Simulation summary

## PdAu2InSn [P3m1, #156], at the lattice parameters of CoAu2InSn
LDA (VWN) results
N(E) within ~0.2 eV of E_F: 0.334 states/eV per atom

## zinc-blende GaP [F-43m, #216], ε_biax = +1% in the (110) plane
PBEsol0 results
theoretical band gap: 2.77 eV
measured: unstrained GaP (sphalerite, F-43m): band gap 2.24 eV (298 K)

## zinc-blende CdTe
GLLB-SC results
theoretical band gap: 1.33 eV
measured: band gap 1.45 eV (cubic)

## ordered Ba0.5Ca0.5FCl [R3m, #160]
SevenNet-l3i5 (machine-learned potential) results
cell volume per atom: 25.1 A^3/atom

## ordered Ga0.5Al0.5N [I41/amd, #141]
HSE06@PBE results
theoretical band gap: 3.06 eV

## GdN [Fm-3m]
PBEsol results
N(E) within ~0.2 eV of E_F: 0.058 states/eV per atom
spin polarisation near the Fermi level: 72.49 %
maximum local spin moment: 6.810 Bohr magnetons
measured: GdN (Fm-3m): ordered moment 7 μB (film, 79.4 nm, for Gd, SQUID saturation magnetisation)

## zinc-blende GaAs [F-43m, #216], under uniaxial strain of -4.5% in the [111] direction
bond-order (force field) results
remark: without LO-TO splitting
maximum zone-center phonon frequency (no LO-TO splitting): 314 1/cm
measured: unstrained GaAs (F-43m): highest zone-centre phonon 269 cm⁻¹ (far-infrared ellipsometry)

## h-BN [P63/mmc], +2% uniaxial strain along [11-20]
GW (G0W0 from PBE) results
theoretical lowest direct band-gap energy E_dir: 5.051 eV
measured: BN (hexagonal (layered), P63/mmc): smallest direct gap 6.42 eV (film, 300 K, photocurrent excitation spectroscopy)